DFT results

We ran r²SCAN on tetragonal InNiSc$_{2}$ (space group P4/mmm, tetragonal) (remark: without LO-TO splitting) and found that its highest optical phonon frequency at Γ is 253 cm-1.

When tetragonal Li$_{2}$MnSe$_{4}$Sn (space group I-4, tetragonal) ((001) in-plane biaxial strain of +3%, no out-of-plane cell relaxation) is calculated with HSE06, the maximum phonon frequency at Γ (simulation cell) is 304.2 cm-1, the largest on-site spin moment is 4.570 μB, the E$_{strained}$ − E$_{unstrained}$ is 9.087 meV atom⁻¹ and the ⟨σ$_{∥}$⟩ (tension positive) is 1.766 GPa.

When hexagonal CdGa (space group P-6m2, hexagonal) is calculated with r²SCAN, the average volume per atom is 20.8 Å^3/atom.

When orthorhombic Al$_{3}$Hf$_{2}$Ir$_{3}$Mg$_{3}$Ti (space group Imm2, orthorhombic) is calculated with WC, the theoretical band gap is 1.03 eV.

We ran r²SCAN on monoclinic Al$_{5}$Rh$_{2}$Ru$_{3}$ (space group P2/m, monoclinic) and found that its intrinsic resistivity at 300 K is 8.4 μΩ-cm.

We ran r²SCAN on orthorhombic AlGa$_{3}$N$_{2}$Sb$_{2}$ (space group Cmm2, orthorhombic) and found that its average volume per atom is 18.6 Å^3/atom.

We ran PBEsol on orthorhombic Ga$_{3}$InP$_{3}$Sb (space group Amm2, orthorhombic) and found that its wavenumber of the lowest-lying optical phonon at the Brillouin zone centre (negative if imaginary) is 49.01 cm-1.

When monoclinic HgNa$_{2}$S$_{3}$SeSi (space group Cm, monoclinic) (keeping the Ag$_{2}$HgSiS$_{3}$Se lattice) is calculated with PBEsol+D3, the theoretical minimum direct band gap is 1.471 eV.

When LiZn2GaS4 (space group I-42m) is calculated with AM05, the formation energy per atom is -0.87 eV per atom.

When orthorhombic CsHg$_{2}$InSe$_{4}$ (space group I222, orthorhombic) is calculated with PBEsol, the wavenumber of the lowest-lying optical phonon at the Brillouin zone centre (negative if imaginary) is 21.97 cm-1, the direction-averaged optical dielectric constant is 6.189 and the directionally averaged long-wavelength refractive index is 2.488.

When SrFeCoSi2 (space group I-4m2) is calculated with HSE06, the theoretical band gap is 0.00 eV.

When rock-salt CdO is calculated with PET-OMAD-S (machine-learned potential), the average volume per atom is 13.0 Å^3/atom. In the lab, CdO (Fm-3m) shows a volume of 12.95 Å³/atom (diffraction).

When AuSi2P3 (space group Imm2) is calculated with MACE-MPA-0 (machine-learned potential), the average volume per atom is 19.4 Å^3/atom.

When hexagonal C$_{6}$NbVW$_{4}$ (space group P-6m2, hexagonal) is calculated with PBEsol, the wavenumber of the lowest-lying optical phonon at the Brillouin zone centre (negative if imaginary) is 66.71 cm-1, the phonon contribution to the basal-plane electrical resistivity at 300 K is 22.49 μΩ-cm and the electron MFP at 300 K is 5.432 nm.

When tetragonal Nb$_{2}$ScSi (space group P4/mmm, tetragonal) (keeping the ScNb$_{2}$Al lattice) is calculated with LAK, the theoretical band gap is 0.00 eV.

When monoclinic Ba$_{4}$NP (space group P2/m, monoclinic) is calculated with MACE-MPA-0 (machine-learned potential), the wavenumber of the lowest-lying optical phonon at the Brillouin zone centre (negative if imaginary) is 24.26 cm-1.

We ran BLYP on Pb3Si (space group Pmma) and found that its wavenumber of the lowest-lying optical phonon at the Brillouin zone centre (negative if imaginary) is 15.30 cm-1.

When tetragonal AgCl$_{2}$K (space group P-4m2, tetragonal) is calculated with PET-MAD-S 1.6 (machine-learned potential) (remark: doubtful; without LO-TO splitting), the highest optical phonon frequency at Γ is 216 cm-1.

When Zr2CoAs4 (space group P-4m2) is calculated with r²SCAN, the average DOS within approximately ±0.2 eV of the Fermi level is 0.541 states/eV per atom.

When cubic Ag$_{3}$HfNaS$_{4}$ (space group P-43m, cubic) is calculated with MACE-MPA-0+D3(BJ) (machine-learned potential), the aggregate compressional wave velocity V$_{P}$ is 3.256 km s⁻¹, the speed of sound (shear waves, polycrystal) is 1.608 km s⁻¹ and the Debye temperature (elastic) is 185.0 K.

When orthorhombic CaO$_{4}$Zn$_{3}$ (space group Amm2, orthorhombic) is calculated with PBEsol, the average volume per atom is 13.5 Å^3/atom.

When orthorhombic AuPdRhZr (space group Pmmm, orthorhombic) is calculated with MACE-MPA-0 (machine-learned potential), the incompressibility is 199 GPa.

When tetragonal GeMg$_{2}$O$_{4}$ (space group I-42d, tetragonal) is calculated with r2SCAN+D3(BJ)-ATM, the average volume per atom is 12.0 Å^3/atom. Experimentally, GeMg2O4 (Fd-3m) has a volume of 10.01 Å³/atom (diffraction).

When CoB (space group Cmcm) is calculated with HISS, the wavenumber of the lowest-lying optical phonon at the Brillouin zone centre (negative if imaginary) is 150.3 cm-1.